DFT results

DFT-HSE06 gives Bi₂Ga₂S₅ (P3̄m1) (at the lattice parameters of Ga₂Bi₂Se₅) (remark: doubtful) a theoretical band gap of 0.34 eV.
DFT-PBEsol gives Be₃CdS₃Se (Pmm2) a formation energy of -0.85 eV per atom.
RPA@PBEsol predicts that RuNi (Pm3̄m) (remark: doubtful: it includes the strain energy of another functional's geometry) has a formation energy of 0.26 eV per atom.
SevenNet-0+D3(BJ) (machine-learned potential) gives HfCdF₆ (P4/mmm) a shear modulus (Hill average) of 17.67 GPa, a Young's modulus (Hill average) of 46.26 GPa, an elastic constant C11 of 187.6 GPa, an elastic constant C12 of 22.91 GPa, an elastic constant C13 of 2.01 GPa and an elastic constant C33 of 38.40 GPa.
DFT-PBEsol predicts that Ca2ZnSi (Fm-3m) has a lowest optical phonon at the zone centre (negative if imaginary) of 116.4 cm⁻¹.
r²SCAN+D3(BJ) predicts that C₈H₂₆Al₂N₄ (P1̄) (P = 4.5 GPa) has a lattice constant a of 5.602 Å, a lattice constant b of 6.315 Å, a lattice constant c of 8.107 Å, a density of 1.454 g/cm³, a mean distance to the nearest neighbour of 1.174 Å and a shortest distance from Al to its first shell of neighbours of 1.571 Å.
rVV10 gives C₄H₁₂Sb₁₀S₈ (P1̄) (P = 2 GPa) a mean electron effective mass of 0.64 electron masses.
DFT (LDA) predicts that CrTe3Se8 (P-3m1) has a theoretical band gap of 0.00 eV.
vdW-DF3-opt2 predicts that TaTiNb₂C₄ (P3m1) has a volume of 12.6 Å³ per atom.
DFT-HSE06 gives LaCuGe (P-6m2) (remark: without LO-TO splitting) a highest zone-center phonon frequency of 210 cm⁻¹.
r²SCAN+rVV10 gives GaBN₂ (P6̄m2) (remark: doubtful: two programs disagree under rev-vdW-DF2) a lattice constant c of 6.747 Å.
PET-OMat-S (machine-learned potential) gives Fe6CoSi7 (P4/mmm) (remark: without LO-TO splitting) a highest zone-center phonon frequency of 497 cm⁻¹.
MACE-MPA-0 (machine-learned potential) gives Fe₂BaSb₄O₁₄ (C2/c) a volume of 15.3 Å³ per atom.
DFT-r2SCAN predicts that YCuS₂ (P4̄m2) has a density of 3.883 g/cm³, a mean distance to the nearest neighbour of 2.426 Å, a lattice constant a of 4.205 Å, a lattice constant c of 5.238 Å and a mean distance from the Y site to its 4 nearest neighbours of 2.599 Å.
MS-B86bl gives titanium ditelluride (P6₃mc) a density of states within about 0.2 eV of the Fermi level of 0.439 states/eV per atom.
DFT-r2SCAN predicts that C₁₈H₈N₄O₂ (C2/m) (P = 4 GPa) (remark: doubtful) has a mean electron effective mass of 1.57 electron masses.
MACE-MPA-0 (machine-learned potential) gives LaTiZr6 (P-6m2) a bulk modulus of 74 GPa.
DFT-PBEsol gives MgPd4Ag4 (I4/mmm) (-1.5% biaxial strain in the (110) plane) a density of states within about 0.2 eV of the Fermi level of 0.364 states/eV per atom, an energy relative to the unstrained cell of 3.156 meV/atom and a mean in-plane stress, positive in tension of -2.317 GPa.
DFT-r2SCAN predicts that ordered Mo₀.₅W₀.₅Al₅ (P312) has a lattice constant a of 4.871 Å, a lattice constant c of 8.832 Å, a density of 5.029 g/cm³ and a mean distance to the nearest neighbour of 2.737 Å.
DFT-PBEsol predicts that NiAs-type palladium monotelluride has an elastic Debye temperature of 196.1 K. Experiment gives it a Debye temperature of 213 K (NiAs-type hexagonal, single crystal, calorimetric, low-temperature specific heat).
HSE06+D3 gives C₁₀H₆S₂ (P1̄) (remark: doubtful) a hole mass (harmonic mean over directions) of 3.047 m_e.
rVV10 predicts that CoSbSe₄ (C2/m) has a density of 5.916 g/cm³, a mean distance to the nearest neighbour of 2.497 Å, a lattice constant a of 11.54 Å, a lattice constant b of 3.751 Å, a lattice constant c of 6.538 Å and a β of the conventional cell of 100.1 °.
PET-OMat-S (machine-learned potential) gives AlCuHf₄ (P4/mmm) a volume of 19.5 Å³ per atom.
DFT-r2SCAN gives Cs2PbCl4 (C2/m) a bulk modulus of 18 GPa.